We ran HSE06@PBE on monoclinic hafnia (space group P2₁/c) and found that its calculated E_g (direct) is 5.971 eV. In experiments on it, the smallest direct gap is 5.61 eV (monoclinic, powder, 300 K, diffuse reflectance).

We ran HSE06@PBE on HfSn₃O₈ (space group C2/m) (+2.4% biaxial strain in (001), no Poisson relaxation) and found that its calculated energy band gap is 3.16 eV.

When Si₂GeO₆ (space group C222) (under biaxial strain of -1% in the (001) plane) is calculated with DFT-LDA (remark: doubtful), the m_h* (harmonic average over directions) is 2.551 m₀.

When MoSiC₂ (space group P6₃mc) (under biaxial strain of +2% in the (0001) plane) is calculated with MACE-MPA-0 (machine-learned potential), the wavenumber of the lowest-lying optical phonon at the Brillouin zone centre (negative if imaginary) is 84.68 cm⁻¹.

We ran SevenNet-0 (machine-learned potential) on Mg₄Ta₂Se₉ (space group P-3c1) and found that its E_f is -0.91 eV per atom.

We ran r2SCAN meta-GGA on Lu₂GaAlO₆ (space group R3) and found that its volume is 11.3 Å³/atom.

We ran DFT (PBE) on ZrTiO₄ (zirconium titanate) (space group P-4m2) and found that its E_f is -3.09 eV per atom. Experimentally, ZrTiO4 (orthorhombic alpha-PbO2 type, disordered, Pbcn) has a formation enthalpy of -2015 kJ/mol (powder, 298 K, oxide-melt solution calorimetry with tabulated oxide enthalpies).

When V2CO (space group R-3m) (-4.5% biaxial strain in the (0001) plane) is calculated with DFT (PBEsol), the DOS within ~0.2 eV of E_F is 0.615 states/eV per atom, the average band velocity magnitude at E_F is 3.656 10⁵ m/s, the strain energy is 63.68 meV per atom and the mean in-plane stress (negative in compression) is -26.12 GPa.

When Hg₅SeTe₄ (space group I4/mmm) is calculated with rev-vdW-DF2, the DOS within ~0.2 eV of E_F is 0.591 states/eV per atom, the G_H is 19.04 GPa, the Hill Young's modulus E_H is 50.63 GPa, the elastic modulus C11 is 77.27 GPa, the elastic modulus C12 is 46.44 GPa and the elastic modulus C13 is 30.44 GPa.

We ran PBE+D3(BJ) on NaGaS₂ (space group P-6m2) (cell parameters taken from InGaS₂) and found that its mean nearest-neighbour distance is 2.467 Å and its mean bond length between the Na site and its 4 nearest neighbours is 2.730 Å.

We ran DFT (PBE) on Ni4As3Bi (space group Pmm2) and found that its wavenumber of the lowest-lying optical phonon at the Brillouin zone centre (negative if imaginary) is -30.36 cm⁻¹.

We ran DFT (PBEsol) on S (sulfur) (space group P3₁21) and found that its m_h* (harmonic average over directions) is 0.888 m₀, its G_H is 6.79 GPa, its Hill Young's modulus E_H is 17.05 GPa, its elastic modulus C11 is 6.88 GPa and its elastic modulus C12 is 2.54 GPa. Experimentally, S (Fddd) has a Young's modulus of 19.5 GPa. Experimentally, S (orthorhombic, Fddd) has a shear modulus of 5.3 GPa (single crystal, 298 K, isotropic aggregate value).

When IrNi₇Si₈ (space group Cm) (under 2 GPa) is calculated with DFT (PBEsol), the longest Si bond length in the first coordination shell is 2.703 Å and the relative change in volume ΔV/V_0 is -1.018 %.

When HfTiS₄ (space group P-3m1) (under biaxial strain of -2% in the (0001) plane) is calculated with PBE+D3(BJ), the wavenumber of the lowest-lying optical phonon at the Brillouin zone centre (negative if imaginary) is 35.40 cm⁻¹.

When GeTiO₄ (space group F-43m) is calculated with r2SCAN meta-GGA, the volume is 22.8 Å³/atom.

We ran DFT (PBE) on YNbO₄ (yttrium niobate) (space group Pmc2₁) and found that its volume is 12.5 Å³/atom. In experiments on YNbO4 (C2/c), the volume is 12.22 Å³/atom (diffraction).

We ran DFT (PBEsol) on MgCoTe₄ (space group P2₁/c) and found that its E_f is -0.33 eV per atom.

When NbPO₅ (niobium oxyphosphate) (space group Cc) is calculated with optB88-vdW (remark: doubtful: the cell's symmetry or starting geometry may have kept it from a lower structure), the m_h* (harmonic average over directions) is 1.695 m₀.

We ran DFT (PBEsol) on RhCd2 (space group P4/mmm) (+1.6% biaxial strain in the (001) plane, other dimensions held) and found that its wavenumber of the lowest-lying optical phonon at the Brillouin zone centre (negative if imaginary) is 79.99 cm⁻¹.

We ran r2SCAN meta-GGA on SnCdTe₂ (space group P-6m2) (under 4 GPa) and found that its DOS within ~0.2 eV of E_F is 0.422 states/eV per atom.

We ran DFT (PBEsol) on PbCaTi₂O₆ (space group R3m) (under biaxial strain of -1% in the (0001) plane) and found that its out-of-plane strain ε_⊥ for the (0001) orientation is 0.716 %.

We ran DFT (PBE) on Pd3Fe (space group Fm-3m) and found that its crystal density is 10.46 g/cm³, its mean nearest-neighbour distance is 2.684 Å, its lattice parameter a is 6.198 Å and its shortest interatomic distance involving Pd is 2.684 Å.

We ran DFT (PBEsol) on Ca₂TiSnO₆ (space group Pmm2) (remark: doubtful) and found that its m_h* (harmonic average over directions) is 1.599 m₀.

When BiSb₃S₂Te₄ (space group R3m) is calculated with PET-OMat-S+D3(BJ) (machine-learned potential), the E_f is -0.20 eV per atom.

When GeSi₃ (space group P3m1) (+1.6% strain along [0001], no Poisson relaxation) is calculated with GW (G0W0 from PBE), the calculated energy band gap is 0.90 eV.

We ran rigid-ion Morse (force field) on SrCaTi₂O₆ (space group P4mm) (under biaxial strain of +2.4% in the (001) plane) (remark: doubtful) and found that its volume is 12.1 Å³/atom.

We ran DFT (PBE) on CsNaF₂ (space group P4/mmm) and found that its crystal density is 3.511 g/cm³, its mean nearest-neighbour distance is 2.821 Å, its lattice parameter a is 4.032 Å, its length of lattice vector c is 5.641 Å and its mean bond length between the Na site and its 6 nearest neighbours is 2.841 Å.

When a 2D form of TaVS₂Se₂ (cell parameters taken from TaNbS₂Se₂) is calculated with WC, the calculated energy band gap is 0.00 eV.

When MgCd₂ZnO₄ (space group Pm) is calculated with DFT (PBEsol), the bulk modulus B is 109 GPa.

When SnO (tin monoxide) (space group Cmc2₁) (under 2 GPa) is calculated with DFT-LDA (remark: doubtful), the m_e* is 0.21 m₀.

When SnGe3Se4 (space group Pm) (+2% uniaxial strain along [100], other dimensions held) is calculated with GW (G0W0 from PBEsol), the calculated E_g (direct) is 1.198 eV.

When MoSeTe (space group P-6m2) (under biaxial strain of -1.5% in the (0001) plane) is calculated with HSE06@PBE, the calculated energy band gap is 0.88 eV.